Simulation summary

Q: What does DFT-LDA give for sodium bromide (Pm-3m, No. 221) (lattice fixed to that of NaCl)?
A: The hole mass (harmonic mean over directions) is 0.693 m_e.

Task: estimate the DFT (PBE) result for Fe₂V₄C (Fd-3m, No. 227).
Answer: largest spin moment on one atom 0.000 μB

Q: What does DFT (PBEsol) give for TiHfSr₂O₆ (P4/mmm, No. 123)?
A: The energy of formation is -3.36 eV/atom.

Q: What does DFT (PBE) give for Na₅Sb₅P₆H₂ (Cm, No. 8)?
A: The volume is 23.8 Å³/atom.

Task: estimate the DFT (PBE) result for a nanosheet of Hf₃S₄Se₂ (uniaxial strain of -0.5% in the sheet plane, transverse to the shortest primitive vector).
Answer: transverse strain in the plane 0.096 %

Task: estimate the WC result for Bi₂Ca (Cmcm, No. 63) (remark: doubtful: it includes the strain energy of another functional's geometry).
Answer: energy of formation -0.59 eV/atom

Q: What does DFT (PBE) give for ScNbO4 (P-4m2) (at 5 GPa)?
A: The change in volume is -2.871 %.

Task: estimate the DFT (PBEsol) result for Co₃Pd₃FeMn (P2/m, No. 10).
Answer: lattice constant a 5.227 Å, lattice constant b 3.675 Å, lattice constant c 5.250 Å, density 9.993 g/cm³, mean distance to the nearest neighbour 2.563 Å and β of the conventional cell 91.24 °

Task: estimate the WC result for Cd₂MgSSe₂ (Imm2, No. 44).
Answer: mean electron mass 0.12 m_e

Q: What does DFT (PBE) give for Rb₂KCs₃Cl₃Br₃ (Cmm2, No. 35) (+2.4% biaxial strain parallel to (010)) (remark: doubtful)?
A: The hole mass (harmonic mean over directions) is 1.710 m_e.

Q: What does SCAN give for a sheet of PtTe2?
A: The ionization energy is 4.77 eV.

Task: estimate the HSE06@PBE result for SnSiO₄ (P2₁, No. 4) ((001) biaxial strain, ε∥ = +3%, ε⊥ = 0).
Answer: calculated smallest direct gap 4.966 eV

Task: estimate the r2SCAN meta-GGA result for Mg2InGa3O8 (R-3m) (+1.6% biaxial strain in the (0001) plane, other dimensions held).
Answer: calculated band gap 3.15 eV

Task: estimate the PBE+D3(BJ) result for MoWSe₄ (Pmmn, No. 59) (+1% axial strain in the [010] direction).
Answer: lowest optical phonon at the zone centre (negative if imaginary) 25.97 cm⁻¹

Q: What does DFT-LDA give for alpha-cobalt (P6₃/mmc, No. 194) (remark: doubtful)?
A: The mean Fermi velocity is 3.627 10⁵ m/s.

Q: What does PET-MAD-S 1.6 (machine-learned potential) give for cubic barium zirconate (+2.4% axial strain in the [111] direction) (remark: without LO-TO splitting)?
A: The top optical phonon is 483 cm-1.
As measured, unstrained BaZrO3 (cubic perovskite, Pm-3m) has a highest zone-centre phonon of 516 cm⁻¹ (single crystal, infrared reflectivity with Kramers-Kronig analysis).

Task: estimate the Stillinger-Weber (force field) result for CdZnTe2 (P-4m2).
Answer: volume 31.1 Å³/atom

Q: What does DFT (PBE) give for VTa₅B₄ (P-3m1, No. 164)?
A: The volume is 13.3 Å³/atom.

Q: What does HSE06@PBE give for CdZn₄MgO₆ (P3m1, No. 156)?
A: The calculated smallest direct gap is 1.883 eV.

Q: What does B3LYP give for γ-copper(I) chloride?
A: The calculated smallest direct gap is 2.833 eV.
Experiment gives it a band gap of 3.4 eV.

Q: What does r2SCAN meta-GGA give for tin antimonide (P6/mmm, No. 191)?
A: The density of states within about 0.2 eV of the Fermi level is 0.492 states/eV per atom and the mean Fermi velocity is 14.01 10⁵ m/s.

Q: What does DFT (PBEsol) give for bismuth oxyselenide (I4/mmm, No. 139) (+3.6% biaxial strain parallel to (110))?
A: The lowest optical phonon at the zone centre (negative if imaginary) is -35.71 cm⁻¹.

Q: What does HSE06 hybrid DFT give for CuLiCl₂ (R-3m, No. 166) (external pressure of 3 GPa)?
A: The calculated smallest direct gap is 4.451 eV.

Task: estimate the SevenNet-l3i5+D3(BJ) (machine-learned potential) result for HfZrSi2N4O2 (P1).
Answer: volume 14.1 Å³/atom

Q: What does DFT-LDA give for ScGaNd₂O₆ (P4/mmm, No. 123) (external pressure of 10 GPa)?
A: The volume is 11.2 Å³/atom.

Q: What does PBE+U give for Rb2VMo3O12 (C2)?
A: The net moment is 0.06 μB/atom.

Task: estimate the GFN1-xTB (tight binding) result for Al2AsP (P3m1) (-1.5% biaxial strain in the (10-10) plane).
Answer: energy relative to the unstrained cell 3.982 meV/atom and mean in-plane stress, positive in tension -2.008 GPa

Task: estimate the TPSS result for GeSiO₄ (P2₁, No. 4).
Answer: hole mass (harmonic mean over directions) 2.916 m_e

Q: What does GFN1-xTB (tight binding) give for Sn₃Si₅ (Pm, No. 6)?
A: The bulk modulus is 74 GPa.

Task: estimate the DFT (PBEsol) result for InMgLi₂ (Fm-3m, No. 225).
Answer: energy of formation -0.26 eV/atom

Q: What does DFT (PBE) give for NiPtRu₂ (P4mm, No. 99) (+1.2% biaxial strain parallel to (001))?
A: The volume is 13.7 Å³/atom.

Task: estimate the DFT (PBEsol) result for Ni₆MoTa (P-6m2, No. 187) (external pressure of 2.5 GPa).
Answer: density of states within about 0.2 eV of the Fermi level 0.680 states/eV per atom